crystal  space group  case  observed  method  remark  result
Ca₂TiWO₆  #2  -  -  r2SCAN+U shifted to the HSE06 gap  -  refractive index n (λ = 589 nm) 1.07
amorphous iron-phosphorus (85 at.% Fe and 15 at.% P)  -  -  -  r2SCAN meta-GGA  a learned potential made the glass  elastic modulus 131.008 GPa
CaYRu₄  #216  -  -  r2SCAN meta-GGA  -  elastic anisotropy index Aᵁ 0.20
Sr₅TaN₄F₂  #38  -  -  r2SCAN meta-GGA  -  formation enthalpy -1.85 eV per atom
tetragonal NbAs (001)/cubic Cu₃VS₄ (100) stack  -  -  -  r2SCAN+rVV10  -  minimum atom–atom distance between film and substrate 3.11 Å; interface dipole Δ -0.54 eV
ordered Mg₀.₁₂₅Cd₀.₈₇₅O  #156  oxygen-site vacancy (V(O)), 1b position, (x, y, z) = (1/3, 2/3, 0.89), growth chemical potentials giving the defect its lowest E_form  -  r2SCAN with HSE06 band edges  further charges may be stable  formation energy at the VBM for charge state 0 -0.01 eV
LaMgPtAu  #160  197Au Mössbauer spectroscopy  -  r2SCAN meta-GGA  -  ΔE_Q(Au) 1.94 mm/s; electric field gradient V_zz at Au 18.3 ×10²¹ V/m²; (V_xx − V_yy)/V_zz at the Au site 0.00
Sc₂FePd  #123  -  -  r2SCAN with spin–orbit coupling  -  magnetocrystalline anisotropy energy per unit volume -0.90 MJ/m³; magneto-crystalline anisotropy energy E_MCA -0.38 meV per magnetic atom
ZrNbMn₄  #12  -  -  r2SCAN meta-GGA  -  energy above the convex hull 14 meV atom⁻¹
Pb₂UCl₈  #12  -  -  r2SCAN+rVV10  -  per-atom electron population of the occupied Pb(6s) states 2.0; occupied Pb 6s band center relative to the valence band maximum -7.18 eV; per-atom electron population of the occupied Pb(6p) states 1.2; per-atom electron population of the occupied U(6d) states 2.1; per-atom electron population of the occupied U(5f) states 2.8; occupied U 5f band center relative to the valence band maximum -0.87 eV
Ca2Os2Ge2C  C2/m  189Os Mössbauer spectrum  -  r2SCAN meta-GGA  -  isomer shift δ at the Os site referred to the iridium-189 source -0.32 mm/s; quadrupolar coupling constant at the Os nucleus -4.04 mm/s; electric field gradient V_zz at Os -5.68 ×10²¹ V/m²; (V_xx − V_yy)/V_zz at the Os site 0.20
Cr₃C  #62  -  -  r2SCAN with spin–orbit coupling  -  magnetocrystalline anisotropy energy per unit volume 0.15 MJ/m³; magneto-crystalline anisotropy energy E_MCA 0.012 meV per magnetic atom
Zr₂MnZn  #123  -  -  r2SCAN with spin–orbit coupling  -  zirconium orbital moment m_orb for S ∥ c -0.019 Bohr magnetons; manganese orbital moment m_orb for S ∥ c -0.004 Bohr magnetons; orbital moment per Zr atom (M ∥ a) -0.014 Bohr magnetons; orbital moment per Mn atom (M ∥ a) 0.002 Bohr magnetons
orthorhombic antiperovskite Ba₃GeO  -  holes  -  r2SCAN with spin–orbit coupling  The undoped crystal's own electrons and holes change the coefficient by 10 μV/K or more up to 10¹⁹ per cm³ at 600 K and up to 10²⁰ at 900 K, and the second set's often at heavier doping and lower temperature too. Those values hang on the gap, and on giving electrons and holes the same relaxation time. r2SCAN usually makes a gap too narrow  Seebeck coefficient at 900 K and a carrier concentration of 1e+18 cm⁻³ 17 μV K⁻¹
PbVO3Cl  Pnma  on the r2SCAN+rVV10 structure  band gap 2.25 eV (powder, diffuse reflectance)  G₀W₀@r2SCAN, plus r2SCAN's shift by spin-orbit coupling  -  computed band-gap energy 3.51 eV
Ba₂NiPtO₆  #225  -  -  HSE06 hybrid DFT  -  computed band-gap energy 0.45 eV
SrSn3S4  Pm  F on S's site, site 1a at 0.92 0 0.74  -  HSE06 hybrid DFT  -  (-/+) charge transition level above the VBM 0.85 eV; (-/+) charge transition level below the CBM 0.23 eV
GdCo5  P6/mmm  -  saturation magnetisation 0.363 T (CaCu5 type)  r2SCAN meta-GGA  -  net magnetization 0.12 T; spin polarization P at the Fermi energy -73 %
La3IrAl3Si2  P-62m  -  -  r2SCAN meta-GGA  -  absolute value of the nuclear quadrupole coupling constant of iridium 18.0 MHz; highest nuclear quadrupole resonance frequency of iridium 9.02 MHz
Eu₂YbN₂  #164  -  -  r2SCAN+rVV10  -  D(E_F) with spin-orbit interaction 1.53 per eV per atom
YCu4In  F-43m  neutral In vacancy, In-rich  -  r2SCAN meta-GGA  ends as Cu on In's site, 4.7 Å from a vacancy of Cu  defect formation energy 2.08 eV
EuThGe₂O₇  #5  -  -  r2SCAN meta-GGA  -  per-atom electron population of the occupied Eu(4f) states 6.9
MnCoIr₂  #119  -  -  r2SCAN meta-GGA  -  (V_xx − V_yy)/V_zz at the Mn site 0.32; electric field gradient V_zz at Co 1.84 ×10²¹ V/m²; (V_xx − V_yy)/V_zz at the Co site 0.52
La₄AuGe  #62  197Au Mössbauer spectroscopy  -  r2SCAN meta-GGA  -  ΔE_Q(Au) 1.59 mm/s; electric field gradient V_zz at Au 15.0 ×10²¹ V/m²; (V_xx − V_yy)/V_zz at the Au site 0.12
Al₀.₇Nd₀.₃O₁.₅ in contact with ML WS₂  -  -  -  r2SCAN meta-GGA  a learned potential made the glass; this method failed its lab check  mass density of the insulator 4.356 g/cm3; optical dielectric constant of the insulator 3.114
Mg₆IrZn₅  #10  193Ir Mössbauer spectroscopy  -  r2SCAN meta-GGA  -  ΔE_Q(Ir) -1.13 mm/s; electric field gradient V_zz at Ir -7.04 ×10²¹ V/m²; (V_xx − V_yy)/V_zz at the Ir site 0.50
Ba6RhO2  C2/m  -  -  r2SCAN+rVV10  -  PDOS(E_F) of barium 5d orbitals per eV per atom of Ba 0.45; PDOS(E_F) of rhodium 4d orbitals per eV per atom of Rh 0.068; PDOS(E_F) of oxygen 2p orbitals per eV per atom of O 0.028
cubic lithium iodide  -  -  bulk modulus 18.83 GPa (298 K, adiabatic)  LAK  -  K_0 20 GPa
Bi (0001) on top of γ-LiAlO2-structured LiAlO₂ (100)  -  -  -  r2SCAN+rVV10  this method failed a lab check: a work of adhesion's change between two substrates  work of separation (WoS) 0.26 J/m2; interfacial work of adhesion (bounded above by 2γ of the metal) 0.26 J/m2
Sb(0001) on ZrO2(110) (polar orthorhombic hafnia structure)  -  -  -  r2SCAN+rVV10  this method failed a lab check: a work of adhesion's change between two substrates  work of separation (WoS) 0.53 J/m2; interfacial work of adhesion (bounded above by 2γ of the metal) 0.44 J/m2; contact angle 0 °
CuAuIn₂S₄  #42  gold-site vacancy (V(Au))  -  HSE06 hybrid DFT  -  (0/+) charge transition level above the VBM 0.05 eV; donor ionization energy (0/+) 1.70 eV
CaPtZnGa₂  #44  -  -  r2SCAN meta-GGA  -  electric field gradient V_zz at Pt -8.61 ×10²¹ V/m²; (V_xx − V_yy)/V_zz at the Pt site 0.48